Hf3ZrIn2C2 in P3m1 | BLYP | average volume per atom 18.7 A^3/atom
TiTaWAl in Pmmm | GGA-PBEsol | average volume per atom 16.0 A^3/atom
La2MnSn in R3m | r²SCAN (remark: not the ground state) | average volume per atom 29.2 A^3/atom
LaTiNiAs2 in I-4m2 | PET-OMat-S (machine-learned potential) | average volume per atom 19.6 A^3/atom
Ba2LaS3 in P-3m1 | PET-OMat-S (machine-learned potential) | average volume per atom 30.2 A^3/atom
Ba2CaAu in Amm2 | r2SCAN+SOC | average volume per atom 44.4 A^3/atom
Mg3HfZr2Ir3In3 in Imm2 | HSE | average volume per atom 17.7 A^3/atom
BC8 elemental silicon, biaxial ε_∥ = -1%, (111) plane | GGA-PBEsol | average volume per atom 17.7 A^3/atom; vs expt.: unstrained Si (Ia-3): volume 18.26 Å³/atom (diffraction)
MgPbHg2S4 in Cm | HSE | average volume per atom 27.0 A^3/atom
KRbSiF2Cl4 in Cm | SevenNet-0 (machine-learned potential) | average volume per atom 26.4 A^3/atom
In4Bi in P-3m1 | r²SCAN | average volume per atom 27.8 A^3/atom
rhombohedral C3S | PET-MAD-S 1.6+D3(BJ) (machine-learned potential) | average volume per atom 13.5 A^3/atom; vs expt.: volume 13.10 Å³/atom (diffraction)